| Formula | Symmetry | Theory | Volume per atom [Å3/atom] | measured |
|---|---|---|---|---|
| trigonal CsPbBiS3 | P3m1 | r2SCAN+rVV10 | 29.0 | - |
| orthorhombic HoScB4 | Immm | r²SCAN | 11.0 | - |
| orthorhombic ThBC | Cmcm | GGA-PBE | 14.6 | - |
| hexagonal SrPa2Pt3P3 | P-6m2 | r²SCAN | 20.0 | - |
| rhombohedral Y2AsTe | R-3m | r²SCAN | 27.0 | - |
| hexagonal IrSb | P63/mmc | r2SCAN+rVV10 | 19.4 | - |
| tetragonal terbium phosphate | I41/amd | r²SCAN | 12.1 | volume 12.18 Å³/atom (diffraction) |
| trigonal TlInTe | P-3m1 | GGA-PBEsol | 31.7 | - |